optB88-vdW gives zinc-blende ZnSe (F-43m) an energy relative to wurtzite of -3.94 meV atom⁻¹. DFT (PBEsol) gives Mo2SiGe3 (Amm2) (remark: without LO-TO splitting) a highest phonon wavenumber at q = 0 (without LO–TO splitting) of 340 cm^-1. r2SCAN meta-GGA predicts that InGa4AsSb4 (R3m) has a frequency of the lowest Γ-point optical mode (negative values denote imaginary frequencies) of 30.80 cm^-1. HSE06 hybrid DFT predicts that CaCuGaAl2 (I4mm) has a density of states within about 0.2 eV of the Fermi energy of 0.323 states/eV per atom. DFT (PBEsol) predicts that Pb2ScNbO6 (R-3) (remark: without LO-TO splitting) has a highest phonon wavenumber at q = 0 (without LO–TO splitting) of 785 cm^-1. OFR2 gives InAl4P5 (R3m) (3 GPa) an average volume per atom of 21 Å³/atom. PET-OMat-S (machine-learned potential) predicts that V3W (Fm-3m) has an average volume per atom of 14 Å³/atom. LDA (VWN) gives Al2SbAs (P-4m2) ((1,1) superlattice) a harmonic average of the effective mass of holes over crystal directions of 0.177 mₑ. r2SCAN meta-GGA gives MgZn4Te5 (I-4m2) a volumetric mass density of 5.188 g/cm3, an average nearest-neighbor distance ⟨d_NN⟩ of 2.667 Å, a lattice parameter along the a axis of 4.365 Å, a unit-cell parameter c of 31.04 Å and an average Te-site bond length (4 nearest neighbors) of 2.679 Å. r2SCAN meta-GGA gives B3N2As (I-4m2) (+2.25% strain applied along the [110] axis) a mean strain normal to the load axis of -0.387 %. r2SCAN+D3(BJ) gives VB2F8 (C2/m) an average volume per atom of 12 Å³/atom. DFT (PBEsol) gives Si4GeSn3 (Amm2) a formation energy per atom of 0.1 eV atom⁻¹. r2SCAN meta-GGA predicts that LaSi2Al2 (I4/mmm) has an ab-plane electron-phonon resistivity at 300 K of 37.46 μΩ-cm, a c-axis ρ_e-ph at 300 K of 24.16 μΩ-cm, a dimensionless electron–phonon coupling λ_el-ph of 0.923 and an electron mean free path (EMFP) at 300 K of 4.876 nm. r2SCAN meta-GGA gives Ga3PAsSb (C222) an average volume per atom of 24 Å³/atom. DFT (PBEsol) gives ScInW2O8 (P-3m1) (8 GPa) a frequency of the lowest Γ-point optical mode (negative values denote imaginary frequencies) of -88.84 cm^-1, an average high-frequency dielectric constant of 4.252, a direction-averaged n(0) of 2.062 and a birefringence n_∥ − n_⊥ relative to the optic axis of -0.139. r2SCAN meta-GGA gives Ge3Si (Pmma) an average volume per atom of 22 Å³/atom. r2SCAN meta-GGA gives NbCu3 (P4/nmm) a volumetric mass density of 8.933 g/cm3, an average nearest-neighbor distance ⟨d_NN⟩ of 2.542 Å, a lattice parameter along the a axis of 2.687 Å, a unit-cell parameter c of 14.61 Å and an average Cu-site bond length (10 nearest neighbors) of 2.566 Å. SG4 gives Hf3TaN (Pm-3m) a formation energy per atom of -0.8 eV atom⁻¹. PET-OMat-S (machine-learned potential) gives Bi2S3 (P21/m) an average volume per atom of 30 Å³/atom. As measured, Bi2S3 (Pnma) has a volume of 25.11 Å³/atom (diffraction). DFT (PBEsol) gives Ca6Ni3Pd2Rh (Immm) a formation energy per atom of -0.2 eV atom⁻¹. r2SCAN meta-GGA gives WNi4 (I4/mmm) (constrained to the WRh4 lattice) an average nearest-neighbor distance ⟨d_NN⟩ of 2.670 Å and an average Ni-site bond length (12 nearest neighbors) of 2.712 Å. HISS gives Zn2Si (Fm-3m) a density of states within about 0.2 eV of the Fermi energy of 0.152 states/eV per atom, an avg. Fermi velocity v_F of 10.53 10⁵ m/s, a VRH shear modulus G of 39.25 GPa, a Hill Young's modulus E_H of 101.5 GPa, an elastic stiffness constant C11 of 118.9 GPa and an elastic stiffness constant C12 of 62.91 GPa. DFT-LDA gives Ca5STe4 (I-4m2) a harmonic average of the effective mass of holes over crystal directions of 1.881 mₑ. HISS+SOC predicts that Ca2LaYZn2 (Pm) has a density of states within about 0.4 eV of the Fermi energy of 0.772 states/eV per atom and a ΔE_mix vs. I4mm CaLaZn and I4mm CaYZn of 9.139 meV atom⁻¹.